Computed values

InSb$_{4}$Te$_{7}$ (P$\bar{3}$m1), -0.8% biaxial strain in the (0001) plane by rev-vdW-DF2 -> volume 32.0 Å^3/atom
Ag$_{2}$CoAl$_{3}$ (P4/mmm) by GGA-PBEsol -> volume 14.3 Å^3/atom
CO2 (Pbcn) by LDA -> volume 12.6 Å^3/atom; vs experimental value: CO2 (Pa-3): volume 14.82 Å³/atom (150 K, diffraction)
BaLuCuS2Te (Cmcm) by PET-MAD-S 1.6+D3(BJ) (machine-learned potential) -> volume 25.7 Å^3/atom
Ag$_{10}$AlCd (C2/m), -0.75% biaxial strain in the (010) plane by PET-OMAD-S (machine-learned potential) -> volume 16.6 Å^3/atom
niobium subnitride (I4$_{1}$/amd) by SevenNet-l3i5 (machine-learned potential) (remark: doubtful: it relaxed to a cell whose proportions differ from the given one's by over 8%) -> volume 13.9 Å^3/atom
copper(II) metavanadate (P$\bar{1}$), -2.4% biaxial strain in the (001) plane by r²SCAN -> volume 11.6 Å^3/atom
AlWTiHf$_{2}$N$_{5}$ (Imm2), +1% uniaxial strain along [010] by r²SCAN -> volume 10.3 Å^3/atom
indium(II) selenide (C2/m), -1.5% biaxial strain in the (100) plane by rVV10 (remark: doubtful: it relaxed to a cell whose proportions differ from the given one's by over 8%) -> volume 27.3 Å^3/atom
Co$_{4}$Cu$_{5}$Ni (P2/m) by GGA-PBEsol -> volume 10.9 Å^3/atom
MgTiO3 (R-3c) by HSE06 -> volume 10.1 Å^3/atom; vs experimental value: MgTiO3 (R-3): volume 10.25 Å³/atom (diffraction)
C49 hafnium digermanide by SevenNet-0 (machine-learned potential) -> volume 18.2 Å^3/atom; vs experimental value: volume 18.03 Å³/atom (diffraction)